DFT results

B2 AgLi
functional: DFT-PBE
density of states within about 0.2 eV of the Fermi level: 0.291 states/eV per atom

Pb6Se5Te (P-6m2)
functional: DFT (LDA)
hole mass (harmonic mean over directions): 0.268 m_e

Ni3Pt3Sn2 (P-4m2), [110] axis strained uniaxially by -2.4%
functional: DFT-PBEsol
energy relative to the unstrained cell: 6.817 meV/atom
uniaxial stress, positive in tension: -6.430 GPa

MoNbS3Se (P3m1)
functional: GFN1-xTB (tight binding)
density of states within about 0.2 eV of the Fermi level: 0.754 states/eV per atom
elastic constant C11: 118.0 GPa
elastic constant C12: 38.46 GPa
elastic constant C13: 12.33 GPa
elastic constant C33: 100.1 GPa
elastic constant C44: -1.92 GPa

AlAs6B5 (Amm2)
functional: GFN1-xTB (tight binding)
density of states within about 0.4 eV of the Fermi level: 0.107 states/eV per atom

O3-NaCoO2 (R-3m), -1.5% uniaxial strain along [0001]
functional: DFT (LDA)
energy relative to the unstrained cell: 1.349 meV/atom
uniaxial stress, positive in tension: -3.228 GPa

Ge2Sc2Te5 (Cm)
functional: DFT-PBE
mean distance from the Sc site to its 6 nearest neighbours: 2.959 Å

Ag2AuCu2In7 (P2), at a pressure of 2 GPa
functional: DFT-r2SCAN
lattice constant a: 5.310 Å
lattice constant b: 9.529 Å
lattice constant c: 5.395 Å
density: 9.291 g/cm³
mean distance to the nearest neighbour: 2.775 Å
shortest distance from Au to its first shell of neighbours: 2.806 Å

SnTe2Zn (P-6m2)
functional: rVV10
calculated smallest direct gap: 0.583 eV

AlB2InP4 (Amm2), [001] axis strained uniaxially by +1%
functional: PET-MAD-S 1.6+D3(BJ) (machine-learned potential)
volume: 16.6 Å³/atom

β-N4Si3, initialized in the P63 phase
functional: GFN1-xTB (tight binding)
volume: 11.3 Å³/atom
lab value: volume = 10.40 Å³/atom (295 K, diffraction)

BN (P-6m2), +3% (0001) biaxial strain
functional: GW (G0W0 from PBE)
calculated band gap: 5.71 eV
lab value: unstrained BN (P-6m2): optical gap = 6.04 eV (deep-UV cryogenic micro-photoluminescence of the exciton)

I6TiV (P-31m)
functional: PBE+D3(BJ)
volume: 34.0 Å³/atom

Ag2ClF (P4/mmm)
functional: DFT-PBE
elastic Debye temperature: 126.7 K

ordered WS0.5Se1.5 (P3m1)
functional: HSE06@PBE
calculated band gap: 1.23 eV

HfTa2 (Fd-3m)
functional: DFT-PBEsol
remark: without LO-TO splitting
highest zone-center phonon frequency: 239 cm-1

LaHfNO2 (Pmma), at 9 GPa
functional: DFT-PBEsol
volume: 13.2 Å³/atom

AlGaIn2Se6 (P-6m2)
functional: BLYP
remark: doubtful: it includes the strain energy of another functional's geometry
formation energy: -0.48 eV/atom

O9PbSn3Sr2 (P4/mmm), at a pressure of 4 GPa
functional: DFT-HSE06
calculated band gap: 2.90 eV

GaInO3 (R3c), +1% (10-10) biaxial strain
functional: MACE-MPA-0 (machine-learned potential)
energy relative to the unstrained cell: 1.801 meV/atom
mean in-plane stress, positive in tension: 2.497 GPa

gamma-NOTa, -1.6% (001) biaxial strain
functional: DFT-r2SCAN
lattice constant a: 12.88 Å
lattice constant b: 3.802 Å
lattice constant c: 6.787 Å
density: 8.832 g/cm³
mean distance to the nearest neighbour: 1.933 Å
shortest distance from O to its first shell of neighbours: 1.910 Å
lab value: NOTa (C2/m): a = 12.931, b = 3.874, c = 6.698 Å (powder X-ray diffraction, on the paper's own axes)

PbTiN2 (R-3m)
functional: WC
density of states within about 0.2 eV of the Fermi level: 0.159 states/eV per atom
mean Fermi velocity: 2.996 10⁵ m/s

STi (F-43m)
functional: DFT-PBEsol
density of states within about 0.2 eV of the Fermi level: 1.384 states/eV per atom
mean Fermi velocity: 2.528 10⁵ m/s
spin polarisation near the Fermi level: 38.14 %
largest spin moment on one atom: 0.483 μB

GeSi3 (R3m)
functional: optB88-vdW
volume: 21.1 Å³/atom